orthorhombic CsMnO4 [Pnma], (001) surface, 4.0 Å film by SG4 (remark: doubtful: it includes the strain energy of another functional's geometry) => surface energy γ 0.1 J/m²
orthorhombic BaCu3O4 [Cmmm, No. 65], W replacing Cu (WCu) (site 1 of 2), on 1 of 12 sublattice sites by r²SCAN+rVV10 => total spin magnetic moment of the cell 3.078 μ_B, largest atomic spin magnetic moment 0.534 μ_B
tetragonal ScZrRuGa [P4mm, No. 99], neutral O interstitial defect (O_i), 32-atom supercell, elemental reference states by optPBE-vdW (remark: doubtful: it includes the strain energy of another functional's geometry) => E_f -3.3 eV
orthorhombic Sc5Ga2Sn [Fmmm, No. 69] by EV93 => D(E) averaged from about 0.4 eV below to about 0.4 eV above EF 1.058 states/eV per atom
Ge3N4 [I41/amd], Mo substituting for Ge (6-fold site), 1 in 12 by PET-OMat-S+D3(BJ) (machine-learned potential) => substitution energy E_sub 1.1 eV
monoclinic Sc3Ta2NbC6 [C2/m, No. 12], (010) surface, 9.5-Å-thick slab by DFT-HSE06 => vacuum work function 3.6 eV
W2SnTe2S2Se2, 2D sheet by HSEsol (remark: doubtful: this k-mesh is coarse for a metal) => vacuum work function 5.1 eV
GeTe, sheet by WC => electron affinity 4.0 eV
hexagonal ScSn3 [P63/mmc, No. 194] by DFT-PBEsol => atomic volume 24 Å³/atom
trigonal Au3Ag7Zn [P3, No. 143], neutral Zn antisite on the Ag site (ZnAg) (next to 9 Ag and 3 Au), 33-atom supercell, elemental reference states by DFT-PBEsol => E_f -0.3 eV
monoclinic InGaAl2S6 [C2/c, No. 15], neutral In vacancy (VIn), 40-atom supercell, elemental reference states by DFT-PBEsol => E_f 4.0 eV
orthorhombic SrZnGa [Imm2, No. 44], (100) surface, 9.2-Å-thick slab by DFT-PBEsol => D(E) averaged from about 0.2 eV below to about 0.2 eV above EF 0.556 states/eV per atom
monoclinic TaMoS3Te [P2/m, No. 10], Sb replacing Mo (SbMo), on 1 of 4 sublattice sites by vdW-DF => D(E) averaged from about 0.4 eV below to about 0.4 eV above EF 0.470 states/eV per atom
rhombohedral SrNiCuZn [R3m, No. 160], Cd replacing Zn (CdZn), on 1 of 8 sublattice sites by DFT-HSE06 (remark: doubtful: it includes the strain energy of another functional's geometry) => substitution energy E_sub 0.4 eV
trigonal MnS2 [P-3m1, No. 164], 2D sheet, 3-layer-thick film by rVV10 => energy of cleavage 0.5 J/m²
Ti2MnIn [P4/mmm], Tl substituting for In, 1 in 8 by DFT-HSE06 (remark: doubtful: it includes the strain energy of another functional's geometry) => substitution energy E_sub 0.7 eV
monoclinic RbKSb2S4 [C2, No. 5], neutral Rb vacancy (VRb), 32-atom supercell, elemental reference states by PBEsol+D3 (remark: doubtful: it includes the strain energy of another functional's geometry) => E_f 4.1 eV
trigonal Y2Pt4InGa [P-3m1, No. 164] by optB86b-vdW => D(E) averaged from about 0.2 eV below to about 0.2 eV above EF 0.507 states/eV per atom
triclinic BaSr2CrF8 [P-1, No. 2], neutral Cu interstitial defect (Cu_i), 36-atom simulation cell by DFT-HSE06 => calculated widest gap in the density of states around EF 2.717 eV, calculated energy gap between occupied and unoccupied states 2.717 eV, total spin magnetic moment of the cell 11 μ_B, largest atomic spin magnetic moment 3.277 μ_B
cubic V2MoFe [Fm-3m, No. 225] by DFT (LDA) => D(E) averaged from about 0.2 eV below to about 0.2 eV above EF 0.642 states/eV per atom
Mg2ScTi3S8 [R-3m], Se substituting for S (next to 1 Mg and 3 Ti), 1 in 16 by DFT-HSE06 (remark: doubtful: the average over energy may be far from the value at the Fermi level itself, and can even change the other way) => D(E) averaged from about 0.4 eV below to about 0.4 eV above EF 0.383 states/eV per atom
orthorhombic Nb5Co5RuPt [Imm2, No. 44] by HISS (remark: doubtful: it includes the strain energy of another functional's geometry) => mixing energy relative to Nb5Ru6Pt and Nb5Co6Pt in the Immm structure -564.2 meV atom⁻¹
tetragonal SrRuPF [P4/nmm, No. 129], (100) surface, 10.0-Å-thick slab by r²SCAN+SOC => vacuum work function 3.5 eV
tetragonal TaNbAu [P4/nmm, No. 129] by r²SCAN+SOC (remark: doubtful: it includes the strain energy of another functional's geometry) => mixing energy relative to Nb2Au and Ta2Au in the P4/nmm structure 3.880 meV atom⁻¹
BaAu2SnSb [I-4m2], (100) surface, 7.1 Å film by DFT (LDA) (remark: doubtful: it includes the strain energy of another functional's geometry) => surface energy γ 0.9 J/m²
PdSnSe3, sheet by TM (remark: doubtful: the average over energy may be far from the value at the Fermi level itself, and can even change the other way) => D(E) averaged from about 0.4 eV below to about 0.4 eV above EF 0.447 states/eV per atom
monoclinic Mo2Se3Te [C2/m, No. 12] by HISS+SOC => calculated band gap Eg 1.3 eV; vs measured: Mo2Se3Te (alloy, P63/mmc): optical gap 1.42 eV (1 layer, photoluminescence peak)
Ta2W2MoRu5 [P2/m], neutral Mo-on-Ru antisite (next to 6 Ru, 4 Ta and 4 W), 30-atom cell by r²SCAN+SOC => D(E) averaged from about 0.4 eV below to about 0.4 eV above EF 0.459 states/eV per atom
Nb4SiBi2, (100) film, about 10 Å thick (on the ordered crystal's own axes), with Ti for the outermost Nb by DFT-PBEsol => D(E) averaged from about 0.2 eV below to about 0.2 eV above EF 0.770 states/eV per atom
orthorhombic InAlPAs [Pmm2, No. 25], neutral As antisite on the Al site (AsAl) (next to 4 As), 32-atom supercell, elemental reference states by WC (remark: doubtful: it includes the strain energy of another functional's geometry) => E_f 2.3 eV
trigonal WCo4Al [P-3m1, No. 164] by WC => net spin moment 0.7 μB/atom
ZrSnPtSe4S2 [Cm] by r²SCAN+rVV10 => hole conductivity effective mass (directional harmonic mean) 0.565 mₑ, mixing energy relative to ZrSnPtS6 and ZrSnPtSe6 in the Cm structure 2.897 meV atom⁻¹